Calculated properties

Calculations on CdGaSbS (#160) with optPBE-vdW yield a calculated electronic band gap of 0.00 eV.

Calculations on CdZn2Te3 (C2221) with DD-RSH-CAM yield a calculated electronic band gap of 2.20 eV.

Calculations on SrLa₂HfO₆ (#146) with DFT (PBEsol) (remark: without LO-TO splitting) yield a highest phonon wavenumber at q = 0 (without LO–TO splitting) of 626 cm⁻¹.

With WC, we obtain for In₂GaN₃ (#164) (at a pressure of 20 GPa) a calculated Eg^dir of 1.333 eV.

With rev-vdW-DF2, we obtain for ordered Ba₀.₅Sr₀.₅PtGe₃ (#38) (-0.5% uniaxial deformation along [001]) a volume of 22.1 A^3/atom.

Calculations on Ga3AlN3Sb (Cm) (+2.4% biaxial strain in the (001) plane, other dimensions held) with hybrid DFT (HSE06) (remark: doubtful) yield a calculated electronic band gap of 0.30 eV.

Calculations on Ga2Al2AsSb3 (Cm) with hybrid DFT (HSE06) yield a calculated electronic band gap of 1.06 eV.

Calculations on Sc2SbTe (R-3m) with DFT (PBEsol) yield an elastic Debye temperature θD of 295.5 K.

Calculations on ordered Rb₀.₅Li₀.₅IO₃ (#6) with hybrid DFT (HSE06) yield a calculated Eg^dir of 4.821 eV.

With DFT (r2SCAN), we obtain for ScAgZrS4 (Imma) a volume of 22.1 A^3/atom.

With r2SCAN+D4, we obtain for Rb2Ag2ThS4 (C2/m) (remark: doubtful) a hole effective mass mh* harmonically averaged over directions of 0.953 m₀.

With PET-MAD-S 1.6 (machine-learned potential), we obtain for 2H delafossite GaCuO₂ a volume of 10.9 A^3/atom. When GaCuO2 (R-3m) is measured, the volume is 11.32 Å³/atom (diffraction).